Q: What does TASK give for tetragonal BaTiO3 (+1.8% shear strain between [110] and [001]) (remark: doubtful: the cells may differ in a second way, such as a distortion that only some of them made, so their differences needn't come from the stated change)?
A: The theoretical band gap is 2.90 eV.
In the lab, unstrained BaTiO3 (tetragonal, P4mm) shows a band gap of 3.3 eV.

Task: estimate the revPBE result for CsPbCl2Br (P4/mmm).
Answer: theoretical band gap 1.77 eV
Experiment gives CsPbCl2Br (alloy, Pnma) a band gap of 2.88 eV.

Q: What does PBEsol0 give for In2AlP2Sb (Imm2, no. 44)?
A: The theoretical band gap is 1.51 eV.

Task: estimate the GW (G0W0 from LDA) result for ordered Hf0.5Zr0.5O2 (P-4m2, no. 115) (-0.5% biaxial strain in the (001) plane).
Answer: theoretical band gap 6.12 eV

Q: What does PBE give for SnHf2SiO8 (Cmm2, no. 35) (on the lattice of SnGe2SiO8)?
A: The theoretical band gap is 3.69 eV.

Task: estimate the PBE result for Ba3Zr2S7 (I4/mmm) (-1.6% biaxial strain in the (001) plane).
Answer: theoretical band gap 0.53 eV
Measurements on unstrained Ba3Zr2S7 (P42/mnm) find a band gap of 1.28 eV (single crystal, 295 K, photoluminescence peak).

Q: What does PBE give for tetragonal perovskite PbTiO3?
A: The theoretical band gap is 1.74 eV.

Task: estimate the LDA result for ordered Na2Se0.25S0.75 (Pm-3m, no. 221).
Answer: theoretical band gap 2.07 eV

Q: What does GW (G0W0 from PBE) give for CsSrBr3 (P1, no. 1) (at 1 GPa)?
A: The theoretical band gap is 6.33 eV.

Task: estimate the PBE result for Li2NiZrO4 (C2/m, no. 12) (-2.4% uniaxial strain along [010], other dimensions held).
Answer: theoretical band gap 1.18 eV

Task: estimate the HSE06 result for K2TiCl6 (Fm-3m, no. 225) (on the lattice of Rb2TiCl6).
Answer: theoretical band gap 3.52 eV

Q: What does PBEsol give for ZrTaPtZn (P4mm, no. 99)?
A: The theoretical band gap is 0.00 eV.